Simulation summary

InGaBN3 (space group P63/m, hexagonal) | rev-vdW-DF2 | enthalpy of formation: -0.27 eV per atom
Cd3ZnSe3Te (space group P3m1), Sb substituting for Te, 1 in 4 | PBEsol | unit cell dimension a: 4.279 Å | c lattice constant: 14.18 Å | average of the 4 shortest interatomic distances from the doping site: 2.643 Å | ΔV/V (per-atom volumes): -0.225 %
GeSe2 (space group P-3m1) | rev-vdW-DF2 | mean atomic volume: 23.0 Å3/atom
WSiC2 (space group P63mc) | PBE | enthalpy of formation: 0.28 eV per atom
ordered TiNiGe0.5Si0.5 (space group Pmn21, orthorhombic), (100)-oriented surface, 3.6 Å thick film | LDA | mean NN distance: 2.305 Å | height difference between the highest and lowest nuclei in the film: 2.514 Å | minimum interatomic distance: 2.181 Å
ScInAl2N4 (space group I-4), Ge substituting for In, 1 in 4 | LDA (remark: doubtful: it includes the strain energy of another functional's geometry) | substitution energy: 1.21 eV
CoPtNi (space group P3m1, trigonal), Cu incorporated on the Ni sublattice (Cu_Ni), dopant: Cu, 11.1% | PBE | DOS near E_F (about ±0.4 eV): 1.139 states/eV per atom | spin polarization around the Fermi energy: -66.76 % | net magnetic moment of the simulation cell (spin only): 23.9 μ_B | largest local spin magnetic moment μ_spin: 1.823 μ_B
CrB-type SrSi, (001)-oriented surface, 10.1 Å thick film | PBEsol | work function: 2.40 eV
MoCrSiGe (space group P21, monoclinic) | PBE (remark: doubtful) | DOS near E_F (about ±0.2 eV): 0.732 states/eV per atom
InGaAlN3 (space group P21) | r²SCAN+D4 | computed VBM–CBM gap: 2.13 eV
A15 Nb3Ga | SevenNet-0 (machine-learned potential) | mean atomic volume: 17.5 Å3/atom; vs experimental value: volume 17.21 Å³/atom (diffraction)
β-GaAlO3 (space group C2/m, monoclinic), (100)-oriented surface, 5.9 Å thick film | HSE06@PBE | conduction band minimum below the vacuum level: 3.48 eV
ordered AlP0.6As0.4 (space group R3m, rhombohedral), (11-20)-oriented surface, 7.9 Å thick film | rSCAN | conduction band minimum below the vacuum level: 4.32 eV
SnGeSi10 (space group Cm, monoclinic), neutral Si vacancy defect (Vac_Si) (site 2 of 6), 36-atom supercell, elemental reference states | PBE (remark: doubtful) | E_form: 2.10 eV
ScInAlN3 (space group P3m1, trigonal), neutral Al vacancy defect (Vac_Al), 24-atom supercell, elemental reference states | MACE-MPA-0 (machine-learned potential) | E_form: 5.89 eV
ordered In0.8Ga0.2As0.4Sb0.6 (space group Cm, monoclinic), neutral Ga-on-Sb antisite (Ga_Sb) (site 3 of 3), 30-atom supercell, elemental reference states | r²SCAN+rVV10 (remark: doubtful: it includes the strain energy of another functional's geometry) | E_form: 1.41 eV
PtTe (space group R-3m, rhombohedral), 2D slab, 1-layer | rev-vdW-DF2 | work function: 4.83 eV
BN (space group I-4m2), neutral N vacancy, under -2% of biaxial strain in the (001) plane, 32-atom cell | LDA | computed widest band gap in the vicinity of the Fermi level: 2.983 eV | computed occupied-unoccupied gap: 0.000 eV; vs experimental value: undoped BN (phase not stated): band gap 6.0 eV
FeN, (110) film, about 9 Å thick | PBE | work function: 5.03 eV
ordered Cd0.5Zn0.5Se (space group R3m, rhombohedral), Au incorporated on the Cd sublattice (Au_Cd), on 1 of 7 sublattice sites | PBE | unit cell dimension a: 4.182 Å | c lattice constant: 20.88 Å | average of the 4 shortest interatomic distances from the doping site: 2.591 Å | ΔV/V (per-atom volumes): -1.003 %
Al4PAsSb2 (space group R3m) | PBE | wavenumber of the lowest-lying optical phonon at the Brillouin zone centre (negative if imaginary): 43.66 cm⁻¹
MgHgZnTe3 (space group P3m1, trigonal), (11-20)-oriented surface, 6.7 Å thick film | HSE06@PBE | computed smallest valence-to-conduction band gap at the same k-point: 2.255 eV
Sr2GaTaO6 (space group P4/mcc, tetragonal) | r2SCAN (remark: doubtful: it includes the strain energy of another functional's geometry) | enthalpy of formation: -3.01 eV per atom
Si2CGe (space group P-4m2), (100) surface, 5.2 Å film | PBEsol | mean NN distance: 2.059 Å | height difference between the highest and lowest nuclei in the film: 4.732 Å | minimum interatomic distance: 1.866 Å
Ti3SiO8 (space group P-4m2, tetragonal) | LDA | enthalpy of mixing ΔH_mix from the I-42d end members SiO2 and TiO2: 6.991 meV per atom
beta-Si3N4, (0001)-oriented surface, 4.4 Å thick film | LAK | conduction band minimum below the vacuum level: 4.36 eV; vs experimental value: Si3N4 (amorphous): electron affinity 2.1 eV
YNbO4 (space group P21) | MACE-MPA-0 (machine-learned potential) | bulk modulus B: 129 GPa
hexagonal NiSe (space group P63/mmc, hexagonal), (10-10)-oriented surface, 12.7 Å thick film | LDA (remark: doubtful: it includes the strain energy of another functional's geometry) | surface energy: 0.98 J/m^2
Li4Ag2InBi (space group R3m, rhombohedral), (11-20)-oriented surface, 4.6 Å thick film | PBEsol | work function: 3.52 eV
Li2NbOsO6 (space group R-3, rhombohedral), Sb incorporated on the Nb sublattice (Sb_Nb), on 1 of 4 sublattice sites | LDA (remark: doubtful) | net magnetic moment of the simulation cell (spin only): 0.007 μ_B | largest local spin magnetic moment μ_spin: 0.001 μ_B
CrHf2CN2 (space group P3m1, trigonal) | PBEsol | mean atomic volume: 10.7 Å3/atom
Cs2MnTe2 (space group C2/c, monoclinic), Ag incorporated on the Mn sublattice (Ag_Mn), on 1 of 6 sublattice sites | PBE | net magnetic moment of the simulation cell (spin only): 4 μ_B | largest local spin magnetic moment μ_spin: 4.102 μ_B